Calculated properties

1. K2HgSiSe4 (space group I-42m), -1.2% uniaxial strain along [001]: HSE06+BSE lowest direct exciton binding energy 0.493 eV, first bright exciton energy E_X 2.439 eV
2. zircon scandium vanadate, at 6 GPa: HSE06+BSE lowest direct exciton binding energy 0.465 eV, n at 589 nm including e–h interaction 2.314
3. potassium lithium oxide KLiO (space group F-43m): HSE06+BSE lowest direct exciton binding energy 0.834 eV, first bright exciton energy E_X 3.220 eV, n at 589 nm including e–h interaction 2.035
4. NaBO2 (sodium metaborate) (space group I-42d): HSE06+BSE lowest direct exciton binding energy 1.036 eV, first bright exciton energy E_X 7.373 eV, n at 589 nm including e–h interaction 1.676 [experiment: NaBO2 (R-3c): refractive index 1.461 (at 589 nm, least principal value)]
5. magnesium lanthanum hafnium oxide MgLa2HfO6 (space group R3): HSE06+BSE (remark: doubtful) lowest direct exciton binding energy 0.731 eV, first bright exciton energy E_X 5.744 eV, n at 589 nm including e–h interaction 2.150
6. Th4N4BrF3 (space group I4mm): HSE06+BSE (remark: doubtful) lowest direct exciton binding energy 0.508 eV, n at 589 nm including e–h interaction 2.339
7. Ti2GeO6 (space group P-31m), on the lattice of Ti2SnO6: HSE06+BSE lowest direct exciton binding energy 0.337 eV, n at 589 nm including e–h interaction 2.704
8. potassium bismuth fluoride KBiF4 (space group P4/mmm): HSE06+BSE lowest direct exciton binding energy 1.069 eV, first bright exciton energy E_X 5.106 eV, n at 589 nm including e–h interaction 1.813
9. BaHfN2O8 (space group C2/m): G0W0+BSE lowest direct exciton binding energy 1.263 eV, first bright exciton energy E_X 5.218 eV, n at 589 nm including e–h interaction 1.793
10. Ba4SeS5 (space group Cm): HSE06+BSE lowest direct exciton binding energy 0.576 eV, first bright exciton energy E_X 2.234 eV
11. NaHClBr (space group Cm), +0.75% biaxial strain in the (100) plane: HSE06+BSE lowest direct exciton binding energy 0.991 eV, first bright exciton energy E_X 4.751 eV, n at 589 nm including e–h interaction 1.843
12. Sn2HfSiO6 (space group R3), -1% biaxial strain in the (0001) plane: G0W0+BSE (remark: doubtful: the k-points may have missed a band edge, or a crossing of bands) lowest direct exciton binding energy 0.501 eV
13. Ag2CdGeCl6 (space group R3), on the lattice of Ag2PbGeCl6: HSE06+BSE lowest direct exciton binding energy 0.715 eV, first bright exciton energy E_X 3.013 eV, n at 589 nm including e–h interaction 2.161
14. beta-cristobalite silica (space group I-42d): G0W0+BSE lowest direct exciton binding energy 1.393 eV, n at 589 nm including e–h interaction 1.502 [experiment: SiO2 (α-cristobalite): refractive index 1.484 (single value); SiO2 (α-quartz, P3121): exciton binding energy 0.6 eV (single crystal, approximate, absorption edge minus first exciton peak)]
15. BiPO4 (bismuth phosphate) (space group Cmcm): HSE06+BSE lowest direct exciton binding energy 0.536 eV, first bright exciton energy E_X 4.922 eV, n at 589 nm including e–h interaction 2.135
16. double perovskite MgLa2GeO6: G0W0+BSE (remark: doubtful) lowest direct exciton binding energy 0.574 eV, first bright exciton energy E_X 6.414 eV, n at 589 nm including e–h interaction 2.070
17. SrGa2B2O7 (space group R32): HSE06+BSE lowest direct exciton binding energy 1.367 eV, first bright exciton energy E_X 4.389 eV, n at 589 nm including e–h interaction 1.687
18. CsSrCO3F (space group P-6m2): HSE06+BSE lowest direct exciton binding energy 1.904 eV, n at 589 nm including e–h interaction 1.690
19. Sr4H5F3 (space group P-43m): HSE06+BSE lowest direct exciton binding energy 1.166 eV, first bright exciton energy E_X 3.224 eV, n at 589 nm including e–h interaction 1.910
20. ScSbO4 (space group C2/m): HSE06+BSE lowest direct exciton binding energy 0.864 eV, first bright exciton energy E_X 4.447 eV, n at 589 nm including e–h interaction 1.975
21. ZnAlInTiO6 (space group R3): G0W0+BSE lowest direct exciton binding energy 0.736 eV, first bright exciton energy E_X 4.046 eV, n at 589 nm including e–h interaction 2.121
22. Cs2MgCl4 (space group I4/mmm), on the lattice of Cs2CdCl4: HSE06+BSE lowest direct exciton binding energy 0.993 eV, first bright exciton energy E_X 5.059 eV, n at 589 nm including e–h interaction 1.762
23. Ga2Al2BN5 (space group Imm2): HSE06+BSE lowest direct exciton binding energy 0.394 eV, n at 589 nm including e–h interaction 2.252
24. NaBiTi2O6 (sodium bismuth titanate) (space group C2/m): HSE06+BSE lowest direct exciton binding energy 0.696 eV, first bright exciton energy E_X 3.509 eV, n at 589 nm including e–h interaction 2.200 [experiment: Na0.5Bi0.5TiO3 (alloy, R3c): refractive index 2.346 (film, at 2066 nm, ellipsometry)]